Calculated properties

crystal	symmetry	case	theory	remark	volume per atom [Å³ per atom]	experiment
Sr2TiSnO6	P4/m	-	rigid-ion Morse (force field)	doubtful	12.8	-
HfNbAl6	C2/m	-	PBEsol	-	16.3	-
trigonal Ga$_5$BAs$_6$	P3m1, no. 156	-3% biaxial strain in the (10-10) plane	SevenNet-l3i5 (machine-learned potential)	-	21.4	-
Al2InN3	P-3m1	-	PET-OMat-S (machine-learned potential)	-	9.9	-
Ruddlesden-Popper Ba$_2$ZrO$_4$	-	-	rigid-ion Morse (force field)	-	17.0	volume = 17.16 Å³/atom (diffraction)
trigonal NiZnInBi	P3m1, no. 156	+0.5% biaxial strain in the (0001) plane	PET-MAD-S 1.6 (machine-learned potential)	-	20.4	-
cubic SrTiO3	Pm-3m	-	PBE	-	12.3	volume = 11.85 Å³/atom (diffraction)
1T-TaSe$_2$	-	-2% biaxial strain in the (0001) plane	PBE+D3(BJ)	-	20.4	unstrained TaSe2 (P63/mmc): volume = 21.67 Å³/atom (diffraction)
tetragonal CoNiIn$_2$	P4/mmm, no. 123	-2.4% biaxial strain in the (001) plane	LDA	-	14.2	-
orthorhombic BiTaO$_4$	Cmmm, no. 65	-	PBE	-	14.5	BiTaO4 (Pnna): volume = 13.72 Å³/atom (diffraction)
monoclinic PdPt$_3$Ge$_2$Si$_2$	Pm, no. 6	+1.2% biaxial strain in the (001) plane	MACE-MPA-0 (machine-learned potential)	-	16.1	-
trigonal PtZnGe$_2$	P-3m1, no. 164	-	PBE	-	18.8	-
tetragonal KLaTi$_2$O$_6$	P4/mmm, no. 123	+2% biaxial strain in the (001) plane	PET-OMAD-S (machine-learned potential)	-	12.2	-
cubic YAu$_2$Tl	Fm-3m, no. 225	at 1.5 GPa	PBEsol	-	20.7	-
tetragonal NaLaTi$_2$O$_6$	I-42m, no. 121	-2.4% biaxial strain in the (001) plane	PBEsol	-	11.0	-
zeta-MnZn$_{13}$	-	-	PBEsol	-	14.0	-